* Ca2N (space group R-3m): GGA-PBEsol volume 23.3 Å³/atom; vs measured: volume 24.02 Å³/atom (298 K, diffraction)
* In₃Pb (space group Cmmm), on the lattice of In3Ga: GGA-PBEsol mean distance to the closest neighbouring atom 3.077 Å, ⟨d_NN⟩ (Pb site, 12-fold coordination) 3.273 Å
* β-Y₂Si₂O₇ (space group C2/m): GGA-PBE harmonic mean of the directional hole effective masses 2.683 m_0
* In₂Ga₅P₇ (space group R3m), +0.75% biaxial strain in the (0001) plane: GGA-PBE CBM effective mass 0.08 m_0
* CoZn (space group P6/mmm), spins alternating (0001) planes: GGA-PBE volume 14.6 Å³/atom
* Bi₂SbGaTe₆ (space group Cm), +0.75% biaxial strain in the (100) plane: rev-vdW-DF2 largest Sb–ligand distance in the first coordination shell 3.276 Å, perpendicular strain ε_⊥ along the (100) normal -0.933 %
* CoCu (space group Pmmn): PET-OMat-S (machine-learned potential) E_f 0.11 eV/atom
* Ti₂NbMoAl₁₂ (space group P4/mmm): GGA-PBEsol volume 15.4 Å³/atom
* ordered MoSe₀.₅S₁.₅, freestanding sheet, -2.4% uniaxial strain along a shortest lattice vector: HSE06@PBE (remark: doubtful) VBM depth below vacuum 5.62 eV
* Al2NP (space group R3m): optB88-vdW volume 15.3 Å³/atom
* ordered Rb₀.₅Li₀.₅TaO₃ (space group Pmm2), -1% uniaxial strain along [100]: PET-OMAD-S (machine-learned potential) energy relative to the unstrained structure 1.421 meV atom⁻¹, applied uniaxial stress (σ > 0 for tension) -3.387 GPa
* GaPb (space group P6₃/mmc): r²SCAN D(E) averaged from about 0.2 eV below to about 0.2 eV above E_F 0.422 states/eV per atom, ⟨v_F⟩ 10.47 10⁵ m/s
* ordered CoNiGe₀.₅Si₁.₅ (space group Pm), +1.6% biaxial strain in the (001) plane: GGA-PBE theoretical bandgap 0.00 eV
* alpha-GeTe (space group R3m), +3% biaxial strain in the (0001) plane, other dimensions held: GGA-PBEsol energy relative to the unstrained structure 16.77 meV atom⁻¹, ⟨σ_∥⟩ (tension positive) 3.287 GPa
* WMo₂ (space group P3̄m1): LDA (VWN) theoretical bandgap 0.00 eV
* GaVTe₄ (space group P2/m), -1.5% uniaxial strain along [001]: PBE+D3(BJ) volume 25.5 Å³/atom